Cu2HgGeTe3S (space group Cm) / HSE06+SOC / smallest eigenvalue of the electron effective-mass tensor 0.15 mₑ / largest eigenvalue of the electron effective-mass tensor 0.22 mₑ / n-type DOS effective mass 0.17 mₑ / effective density of states at the conduction band edge at room temperature 1.7e+18 cm^-3 / effective mass of a hole (m*h) 0.32 mₑ / effective mass of holes mh along the lowest-mass direction 0.16 mₑ
V2Se3 (space group P2_1/m) / HSE06 / smallest eigenvalue of the electron effective-mass tensor 0.99 mₑ / largest eigenvalue of the electron effective-mass tensor 1.9 mₑ / n-type DOS effective mass 0.83 mₑ / effective density of states at the conduction band edge at room temperature 1.9e+19 cm^-3 / effective mass of a hole (m*h) 0.87 mₑ / effective mass of holes mh along the lowest-mass direction 0.78 mₑ
ZnS (space group P3m1) / HSE06+SOC / smallest eigenvalue of the electron effective-mass tensor 0.21 mₑ / largest eigenvalue of the electron effective-mass tensor 0.38 mₑ / n-type DOS effective mass 0.21 mₑ / effective density of states at the conduction band edge at room temperature 2.3e+18 cm^-3 / effective mass of a hole (m*h) 1.4 mₑ / effective mass of holes mh along the lowest-mass direction 1.2 mₑ; vs measured: ZnS (F-43m): electron mass 0.2 m_e (infrared cyclotron resonance in pulsed fields); ZnS (phase not stated): hole mass 0.59 m_e
2H-TaS2 (space group P63/mmc) / HSE06 / smallest eigenvalue of the electron effective-mass tensor 1.7 mₑ / largest eigenvalue of the electron effective-mass tensor 22 mₑ / n-type DOS effective mass 7.4 mₑ / effective density of states at the conduction band edge at room temperature 5.1e+20 cm^-3 / effective mass of a hole (m*h) 1.6 mₑ / effective mass of holes mh along the lowest-mass direction 1.2 mₑ
BiSiTe3 (space group P-31m) / HSE06+SOC / smallest eigenvalue of the electron effective-mass tensor 0.10 mₑ / largest eigenvalue of the electron effective-mass tensor 0.55 mₑ / n-type DOS effective mass 0.15 mₑ / effective density of states at the conduction band edge at room temperature 1.5e+18 cm^-3 / effective mass of a hole (m*h) 0.39 mₑ / effective mass of holes mh along the lowest-mass direction 0.34 mₑ
Ga2SiS (space group I-42d) / HSE06+SOC / smallest eigenvalue of the electron effective-mass tensor 0.36 mₑ / largest eigenvalue of the electron effective-mass tensor 0.53 mₑ / n-type DOS effective mass 1.1 mₑ / effective density of states at the conduction band edge at room temperature 3e+19 cm^-3 / effective mass of a hole (m*h) 0.77 mₑ / effective mass of holes mh along the lowest-mass direction 0.75 mₑ
CaAs (space group P-62m) / HSE06+SOC / smallest eigenvalue of the electron effective-mass tensor 0.068 mₑ / largest eigenvalue of the electron effective-mass tensor 2.1 mₑ / n-type DOS effective mass 0.59 mₑ / effective density of states at the conduction band edge at room temperature 1.1e+19 cm^-3 / effective mass of a hole (m*h) 0.46 mₑ / effective mass of holes mh along the lowest-mass direction 0.37 mₑ
ZnInGeAs3 (space group Cm) / HSE06+SOC / smallest eigenvalue of the electron effective-mass tensor 0.034 mₑ / largest eigenvalue of the electron effective-mass tensor 0.065 mₑ / n-type DOS effective mass 0.038 mₑ / effective density of states at the conduction band edge at room temperature 1.9e+17 cm^-3 / effective mass of a hole (m*h) 0.20 mₑ / effective mass of holes mh along the lowest-mass direction 0.085 mₑ